- CuZnO2, (110) film, about 8 Å thick ({110} on the underlying tetragonal axes), with Pb for the outermost Cu: HSE03 magnetic moment per atom 0.1 Bohr magnetons per atom
- MgCuO3 (R-3), neutral magnesium monovacancy, 40-atom cell, chemical potentials of the pure elements: PBE formation energy E_f 7.3 eV
- Li (Im-3m): PBE+rVV10L intraband plasma frequency ω_p (isotropic average) 6.699 eV, direction-averaged resistivity scaling figure of merit (ρ_0λ) 9.493 10⁻¹⁶ Ω m² [measured: plasma energy 6.4 eV (Drude fit to optical data)]
- Al2PAs (11-20) (R3m), thickness t = 17.7 Å: PBEsol valence band maximum below the vacuum level 5.5 eV
- ZnSe (zinc(II) selenide), film with its surfaces parallel to the (110) planes, ≈8 Å thick, Se → Te substitution at the outermost Se sites: HSE06 CBM depth below vacuum 2.9 eV
- CoAgAl2, film with its surfaces parallel to the (110) planes, ~8 Å thick, indexed on the ordered crystal's axes, outermost Al replaced by Ru: PBEsol largest single-site spin moment (m_max) 1.615 Bohr magnetons
- Mg3ZnO4 (C2/m), (010) surface, 7.5 Å film: HSE06 calculated VBM–CBM gap 2.8 eV
- Si3GeSn2 (I-4m2), (100) surface, 8.3 Å film, hydrogen-capped: PBEsol surface energy referenced to the bulk and molecular H2 0.264 J m-2
- BePdF6 (11-20) (R-3), thickness t = 7.2 Å: PBE valence band maximum below the vacuum level 9.3 eV
- TaMoS4 (Pmmn): r2SCAN+rVV10 calculated VBM–CBM gap 0.0 eV
- rutile-type silicon dioxide (110), thickness t = 5.9 Å: HSE06@PBE calculated VBM–CBM gap 6.2 eV [measured: bulk SiO2 (P42/mnm): optical gap 8.75 eV (single crystal, 290 K, optical absorption threshold)]
- TaNbTe8 (100) (P422), thickness t = 19.4 Å: r²SCAN E_vac − E_F 4.8 eV